Ga4Al2P5Sb (space group Pm) by PET-MAD-S 1.6 (machine-learned potential) => B_0 72 GPa
ZrPtSi2 (space group Pmn2_1), (001) in-plane biaxial strain of +2.4% by DFT (r2SCAN) => near-Fermi-level density of states (DOS, window half-width ≈ 0.2 eV) 0.276 states/eV per atom
Sn2Mo3Ge5 (space group I-4m2) by DFT-PBEsol => E_f 0.54 eV/atom
monoclinic Ga2S3 by HSE06@PBE (remark: doubtful) => calculated band gap E_g 2.74 eV; vs lab value: band gap 3.2 eV
brookite (TiO2), uniaxially strained by -2% along [001] by hybrid DFT (HSE06) => calculated band gap E_g 3.77 eV; vs lab value: unstrained TiO2 (brookite, Pbca): band gap 3.2 eV
In2O3 (space group C2/m) by DFT-PBEsol => theoretical density 6.971 g/cm³, average nearest-neighbor distance ⟨d_NN⟩ 2.090 angstrom, a-axis length 12.12 angstrom, unit-cell edge length b 3.313 angstrom, unit-cell parameter c 6.865 angstrom, angle β between the conventional lattice vectors a and c 106.3 °; vs lab value: In2O3 (D5_3, Ia-3): density 7.179 g/cm³
KGeAsCl2 (space group P-6m2) by MACE-MPA-0 (machine-learned potential) => volume 30.4 Å³/atom
Cr6Co6B (space group Fd-3m) by DFT-PBE => E_f 0.12 eV/atom
CuGaSeTe (space group I2_12_12_1), (001) in-plane biaxial strain of +3% by PET-MAD-S 1.6 (machine-learned potential) => softest optical mode frequency at q = 0 (negative if unstable) 56.73 cm-1
PbMgSSe (space group Pmm2) by hybrid DFT (HSE06) => calculated direct gap E_g,dir 2.445 eV
T′-La2CuO4 (space group I4/mmm), strained +1.5% in shear between [100] and [001] by optB88-vdW => energy relative to the unstrained structure 0.419 meV/atom, σ_shear 0.661 GPa
LuYAl2O6 (space group Pmma), Pmma ordering, 33% unlike pairs by DFT (r2SCAN) => calculated band gap E_g 5.08 eV
ScAuGe (space group P4_2/mmc) by DFT-PBE => near-Fermi-level density of states (DOS, window half-width ≈ 0.4 eV) 0.680 states/eV per atom, total energy with respect to the F-43m-ordered phase 316.4 meV/atom
rock-salt PbTe (space group Fm-3m) by DFT-PBEsol => theoretical density 8.369 g/cm³, average nearest-neighbor distance ⟨d_NN⟩ 3.214 angstrom, a-axis length 6.429 angstrom, average distance from the Pb site to its 6 nearest neighbors 3.214 angstrom; vs lab value: density 8.16 g/cm³ (altaite, 293 K), a = 6.46 Å (cubic, 298 K)
Hf3Co3Ge2Si (space group P-62m) by DFT-PBEsol => volume 14.4 Å³/atom
Sn3Sb2 (space group Pn-3m) by DFT-PBEsol => E_f 0.20 eV/atom
ordered ReS0.25Se1.25Te0.5 (space group Pm) by PBE+D3(BJ) => calculated band gap E_g 0.00 eV
InAgSn2O6 (space group I-42m) by DFT-PBE => near-Fermi-level density of states (DOS, window half-width ≈ 0.2 eV) 0.042 states/eV per atom
SnGe (space group F-43m) by DFT-PBEsol => near-Fermi-level density of states (DOS, window half-width ≈ 0.2 eV) 0.046 states/eV per atom, E − E(P3m1) -51.54 meV/atom
ordered Sn0.125Ge0.125Si0.75 (space group P-42m), under an applied pressure of 2 GPa by DFT (r2SCAN) => softest optical mode frequency at q = 0 (negative if unstable) 84.78 cm-1
ordered Au2Ge0.5Si0.5Sb2 (space group Amm2) by DFT-PBEsol => volume 23.0 Å³/atom
SnGeTe2, sheet, +4% biaxial strain in its plane by GLLB-SC => electron effective mass 0.30 m₀
cubic La2O3 (space group Ia-3), +2.4% biaxial strain in the (111) plane by r2SCAN+D3(BJ) => volume 18.7 Å³/atom; vs lab value: unstrained La2O3 (Ia-3): volume 18.62 Å³/atom (diffraction)
ordered Si1.5Sn0.5C (space group P3m1), under an applied pressure of 2 GPa by r2SCAN+rVV10 (remark: doubtful: the k-mesh, or the interpolation on it, may be too coarse) => near-Fermi-level density of states (DOS, window half-width ≈ 0.2 eV) 0.274 states/eV per atom